DFT results

CaBa2Te3 (space group P-3m1) | SevenNet-0+D3(BJ) (machine-learned potential) | single-crystal elastic constant C44: 23.76 GPa | ν (Hill average): 0.303 | polycrystalline P-wave velocity: 3.340 km s⁻¹ | transverse sound velocity vt of the polycrystalline aggregate: 1.777 km s⁻¹ | Debye temperature from elastic constants: 175.6 K
TiTe3 (space group P2_1/m) | HSE06 (remark: doubtful: it includes the strain energy of another functional's geometry) | ΔEf: -0.58 eV atom⁻¹
MoSnS4 (space group Cm) | SCAN+rVV10 (remark: doubtful: it includes the strain energy of another functional's geometry) | ΔEf: -0.41 eV atom⁻¹
FeMnNb (space group Imma), +2% strain applied along the [100] axis | r2SCAN | average volume per atom: 12.8 Å^3/atom
CuLiRbP (space group P2_1/m) | PET-OMat-S (machine-learned potential) | lowest zone-centre optic mode frequency (negative when imaginary): 44.28 cm⁻¹
C8H32N4O16P4 (space group I-4), external pressure of 1 GPa | optB86b-vdW (remark: doubtful) | hole effective mass (harmonic mean over directions): 8.234 m0
PI5 (space group P4/nmm) | LDA (remark: doubtful: it includes the strain energy of another functional's geometry) | ΔEf: -0.32 eV atom⁻¹
Al3Ag4MgCa2 (space group P-4m2), in the Ca2MgAg4Ga3 lattice | PBEsol | calculated band gap: 0.00 eV
Pb2SnS3 (space group Immm), started as Imm2 | PBEsol | theoretical density: 6.970 g/cc | mean nearest-neighbour distance: 2.900 Å | lattice constant a: 4.131 Å | length of lattice vector b: 5.850 Å | c-axis lattice parameter: 12.41 Å | minimum Pb–neighbor distance d_min: 2.926 Å
PdMn (space group P4/mmm), external pressure of 6 GPa | PBEsol (remark: not the ground state) | magnetic moment per atom: 2.14 μB per atom
HfSnSe4 (space group P-1), P-1 order with 67% unlike pairs | HSE06+D3(BJ) | calculated band gap: 0.89 eV
ZrHg2Sb (space group I-4m2) | MS-PBEl | ΔEf: -0.25 eV atom⁻¹
SiO2 (space group I4_1/amd), uniaxial strain ∥ [100]: +1%, transverse dimensions constant | DD-RSH-CAM | calculated Eg^dir: 11.80 eV [measured: unstrained SiO2 (P42/mnm): optical gap 8.75 eV (single crystal, 290 K, optical absorption threshold)]
RhCdF6 (space group R-3) | HSE06 | magnetic moment per atom: 0.12 μB per atom
ZnAgSc2 (space group Pmma), +0.5% equibiaxial strain in (001) | MACE-MPA-0 (machine-learned potential) | strain energy: 0.428 meV atom⁻¹ | avg. in-plane stress (+ = tension): 0.695 GPa
BaLi2GeS4 (space group I-42m) | PBEsol | lattice constant a: 6.639 Å | c-axis lattice parameter: 7.996 Å | theoretical density: 3.318 g/cc | mean nearest-neighbour distance: 2.414 Å [measured: a = 6.638, c = 8.033 Å (tetragonal), density 3.303 g/cm³ (tetragonal, calculated from X-ray cell)]